Calculated properties

The point defect Cl<sub>S</sub> in Y<sub>4</sub>PSe<sub>2</sub>S (#10) (1 out of 4) was studied in PBEsol, where its density of states within about 0.4 eV of the Fermi level equals 0.391 states/eV per atom. Within HSE06+D3, a 2D sheet of HgNO<sub>3</sub>I (#62) (1-layer-thick film) is found to have a mean distance to the nearest neighbour of 1.712 Å, a height between the outermost atoms of 3.794 Å, a lattice constant a of 5.359 Å and a lattice constant b of 7.305 Å. Al substituting for Pt (next to 3 Pt and 3 Te) in Pt2Te3 (C2/m) (1 in 12) was studied in optB88-vdW (remark: doubtful: it includes the strain energy of another functional's geometry), where its substitution energy equals -0.04 eV. The point defect Be<sub>Cu</sub> (5-fold site) in alpha-Cu<sub>3</sub>V<sub>2</sub>O<sub>8</sub> (1 out of 6) was studied in GW (G0W0 from r2SCAN), where its theoretical widest gap near the Fermi level equals 2.430 eV and its theoretical gap between filled and empty levels equals 2.430 eV. When undoped Cu3V2O8 (P-1) is measured, the band gap is 2.18 eV (powder, diffuse reflectance). Within PBEsol, GdZnPO (R-3m) is found to have a net moment of 1.75 μB per atom. Within r²SCAN, Ca<sub>6</sub>Mg<sub>3</sub>Cu<sub>10</sub>Au<sub>2</sub>Ga<sub>9</sub> (#21) (pair in the close arrangement) is found to have a lattice constant a of 5.959 Å, a lattice constant b of 17.86 Å, a lattice constant c of 10.44 Å and a shortest distance between the two Au atoms of 2.980 Å. Within PBEsol+SOC, tetragonal YC<sub>2</sub> is found to have a density of states within about 0.4 eV of the Fermi level of 0.260 states/eV per atom. NbCu<sub>2</sub>(11-20) (#191) (film 4.2 angstroms in thickness) was studied in r2SCAN+SOC, where its surface energy equals 2.18 J/m².